DFT results

Formula & Space group & System & Method & Remark & Result & experimental value \\
\hline
antifluorite Rb2O & Fm-3m, #225 & - & PBE0 & - & calculated electronic band gap 3.33 eV & - \\
ZnAl2S4 & P-42m & on the lattice of ZnAl2Se4 & HSE06 & - & calculated smallest direct gap 3.307 eV & - \\
AlB2-type MnB2 & P6/mmm & +1.5% uniaxial strain along [1-100] & r2SCAN & - & density of states N(E) averaged over approximately EF ± 0.4 eV 0.141 states/eV per atom; highest Γ-point phonon frequency of the simulation cell 899.0 cm^-1; maximum atom-resolved spin moment 3.018 Bohr magnetons; strain energy 2.840 meV/atom; uniaxial stress (tension positive) 7.591 GPa & unstrained MnB2 (P6/mmm): ordered moment 2.6 μB (for Mn, 77 K) \\
SrAs2SeS3 & P1, #1 & - & PET-OMAD-S (machine-learned potential) & - & isotropic shear modulus μ (Hill approximation) 6.32 GPa; E_Hill 16.55 GPa; highest Γ-point phonon frequency of the simulation cell 394.0 cm^-1; energy relative to the composition-weighted average of SrAs2S4 and SrAs2Se4 in their P1 forms 0.266 meV/atom; νH 0.309; vL (polycrystal) 2.485 km/s & - \\
Nb2FePtSn2 & I-42d, #122 & biaxially strained by -1.5% in the (100) plane & HSE06 & without LO-TO splitting & highest optical phonon frequency at Γ 287 cm^-1 & - \\
Rb2KInI3Br & Pm, #6 & - & PET-OMat-S (machine-learned potential) & - & formation energy -1.41 eV per atom & - \\
BSiPN4 & R3 & +1.5% biaxial strain in the (10-10) plane & r2SCAN & without LO-TO splitting & highest optical phonon frequency at Γ 1334 cm^-1 & - \\
Cu3AgCl4 & I-42m & +1.6% biaxial strain in the (001) plane & HSEsol & - & mean atomic volume 20.7 A^3/atom & - \\
Cu3SbTe4 & C2/m, #12 & - & HSE06 & - & formation energy -0.04 eV per atom & - \\
Ag8CuNi & Cmmm, #65 & - & MACE-MPA-0 (machine-learned potential) & - & polycrystalline shear wave velocity 1.727 km/s; Debye temperature from elastic wave velocities 226.2 K & - \\
La4Se3O4 & Amm2, #38 & biaxially strained by -2.4% in the (010) plane & r2SCAN & - & mean atomic volume 20.5 A^3/atom & unstrained La4Se3O4 (Amm2): volume 21.02 Å³/atom (298 K, diffraction) \\
BaMn2PAs & I4mm & - & SevenNet-0 (machine-learned potential) & - & isotropic shear modulus μ (Hill approximation) 30.35 GPa; E_Hill 77.53 GPa; elastic tensor component C11 106.7 GPa; elastic tensor component C12 27.54 GPa; elastic tensor component C13 44.23 GPa; elastic tensor component C33 78.24 GPa & - \\
BaAs3 & C2/m, #12 & biaxially strained by +1.6% in the (001) plane & r2SCAN+SOC & - & density of states N(E) averaged over approximately EF ± 0.2 eV 0.042 states/eV per atom & - \\
Cu5Sn & F-43m & - & HSE06 & - & formation energy 0.03 eV per atom & - \\
NaAuCdSiS2Se2 & P1, #1 & - & PBEsol & - & harmonic mean of the directional hole effective masses 1.914 m_0 & - \\
RbKAgTiOF5 & Imm2, #44 & - & HSE06 & - & mass density 3.916 g cm⁻³; mean NN distance 2.136 angstrom; lattice parameter a 6.311 angstrom; b 6.348 angstrom; c 8.284 angstrom; average distance from the Ag site to its 6 nearest neighbors 2.458 angstrom & - \\
KGeO6I & P312, #149 & - & PBEsol+D3(BJ) & without LO-TO splitting & highest optical phonon frequency at Γ 697 cm^-1 & - \\
GeSi7C8 & R3m & - & PBEsol & - & harmonic mean of the directional hole effective masses 0.620 m_0 & - \\
PdAgO2 & R-3m, #166 & - & PBEsol & - & product of resistivity and electron mean free path in the ab plane 10.91 10⁻¹⁶ Ω m²; ρ0λ along c 13.51 10⁻¹⁶ Ω m² & - \\
ordered W0.5Mo0.5Pt & P4/mmm, #123 & with the lattice vectors of WMoRh2 & SCAN & - & calculated electronic band gap 0.00 eV & - \\
MgHfZn & P4/nmm, #129 & - & r2SCAN & - & electrical resistivity at 300 K 30.1 micro-ohm cm & - \\
Fr2Rb2CuAg3Te4 & Cm, #8 & - & PET-MAD-S 1.6 (machine-learned potential) & - & polycrystalline shear wave velocity 1.469 km/s; Debye temperature from elastic wave velocities 147.5 K & - \\
SiGeS2Se2 & P21 & - & HSE06+D3(BJ) & - & K0 19 GPa & - \\
RbAlBr5Cl & P1, #1 & - & PBEsol & doubtful & electron band mass 1.68 m_0 & - \\
ordered RbAl0.25Ga0.75Si0.5Ge0.5 & Imm2, #44 & - & HSE06 & doubtful: the k-mesh, or the interpolation on it, may be too coarse & calculated smallest direct gap 0.578 eV & - \\
TiMo2Ga9 & Fmmm & - & HSE06 & without LO-TO splitting & highest optical phonon frequency at Γ 290 cm^-1 & - \\
ordered WSe0.5STe0.5 & Cm, #8 & uniaxial strain ε = +1% along [001] & r2SCAN & - & calculated electronic band gap 0.49 eV & - \\
Y2CuAgC & P4/mmm & - & r2SCAN & - & calculated electronic band gap 0.00 eV & - \\
BeCd2O3 & Imm2, #44 & biaxially strained by -2.4% in the (001) plane & DD-RSH-CAM & - & calculated smallest direct gap 2.910 eV & - \\
AsOBr & P4/nmm & on the lattice of SbOBr & HSE06+D3(BJ) & - & calculated smallest direct gap 1.890 eV & - \\
CoInSi & P21/m, #11 & biaxially strained by +2% in the (010) plane & HSE06 & - & density of states N(E) averaged over approximately EF ± 0.2 eV 0.420 states/eV per atom; strain energy 7.199 meV/atom; mean in-plane stress (negative in compression) 3.873 GPa & - \\
YTi2Fe3 & P4/mmm, #123 & - & PBEsol+SOC & - & density of states N(E) averaged over approximately EF ± 0.2 eV 0.834 states/eV per atom & - \\